crystal  space group  system  method  remark  result  experiment
FeGeK$_{2}$Te$_{4}$  I$\bar{4}$2m  under uniaxial strain of -0.5% in the [001] direction  hybrid DFT (HSE06)  doubtful: the cell isn't fully relaxed  largest local spin magnetic moment μ$_{spin}$ 3.574 Bohr magnetons; elastic strain energy -0.054 meV atom⁻¹; σ (uniaxial, tension positive) -0.190 GPa  -
Ba$_{2}$LaO$_{6}$Ru  P$\bar{1}$  (100) in-plane biaxial strain of +1%, no out-of-plane cell relaxation  rev-vdW-DF2  not the ground state  largest local spin magnetic moment μ$_{spin}$ 1.949 Bohr magnetons  unstrained Ba2LaO6Ru (P-1): ordered moment = 1.96 μB (powder, for Ru, neutron diffraction)
β-chromium(II) diphosphate  -  -  DFT (r2SCAN)  not the ground state; doubtful: two programs disagree under PBEsol  largest local spin magnetic moment μ$_{spin}$ 3.298 Bohr magnetons  -
CrCu$_{2}$InO$_{4}$  C2/m  -  PBEsol+SOC  not the ground state  largest local spin magnetic moment μ$_{spin}$ 2.804 Bohr magnetons; magnitude of the largest atomic orbital magnetic moment 0.032 Bohr magnetons  -
Cl$_{3}$Cu  C2/m  under uniaxial strain of -3.6% in the [001] direction  HISS  -  largest local spin magnetic moment μ$_{spin}$ 0.825 Bohr magnetons  -
LaMnO$_{6}$Sb  P312  under biaxial strain of -2% in the (10$\bar{1}$0) plane  optB86b-vdW+U  -  largest local spin magnetic moment μ$_{spin}$ 2.988 Bohr magnetons  -
AgCuMnSiTe$_{4}$  I$\bar{4}$  -  HISS  -  largest local spin magnetic moment μ$_{spin}$ 4.705 Bohr magnetons  -
CdMnTe$_{2}$  Pmm2  -  PBEsol+SOC  not the ground state  largest local spin magnetic moment μ$_{spin}$ 4.310 Bohr magnetons; magnitude of the largest atomic orbital magnetic moment 0.028 Bohr magnetons  -